First-principles data

## Pb5SeTe4 (I4/mmm), neutral Te vacancy (site 1 of 2), 30-atom cell
PBEsol0 results
remark: doubtful: the moment doesn't fit the electron count, so bands are partly filled on this k-mesh
calculated energy gap between occupied and unoccupied states: 0.000 eV
total spin magnetic moment of the cell: 0.750 μB
largest atomic spin magnetic moment: 0.084 μB

## rhombohedral CoAl₃(112̄0) surface (R3̄m, #166), 4.2 Å slab
EAM (force field) results
surface energy γ: 2.0 J/m²

## AlB₂N₃, ultrathin sheet
r²SCAN results
remark: doubtful: the cell and its end members may not have kept one structure
mixing enthalpy ΔH_mix with respect to BN and AlN in the same 2D structure: 130.3 meV/atom

## orthorhombic calcium disilicide (Fddd, #70)
r²SCAN results
cell parameter a: 6.043 angstrom
lattice parameter b: 6.057 angstrom
unit cell dimension c: 13.49 angstrom
density: 2.590 g/cm^3
avg. NN distance rNN: 2.558 angstrom
mean separation ⟨d⟩ between calcium and its 12 closest neighbors: 3.186 angstrom
experiment: CaSi2 (R-3m): density = 2.5 g/cm³ (298 K)

## trigonal Al₃P₂As(112̄0) surface (P3m1, #156), 5.9 Å slab
HSE06 results
calculated bandgap energy: 1.0 eV

## brookite titanium(IV) oxide
SevenNet-0 (machine-learned potential) results
mean atomic volume: 11 Å3/atom
experiment: volume = 10.72 Å³/atom (diffraction)

## MgCd2SeTe2 (Cm), (010) surface, 9.0 Å film
PBE results
remark: doubtful: it includes the strain energy of another functional's geometry
surface energy γ: 0.2 J/m²

## NbSe2 (P63/mmc), neutral H interstitial, 24-atom cell, Nb-rich
LDA results
remark: doubtful: it includes the strain energy of another functional's geometry
formation enthalpy: -1.0 eV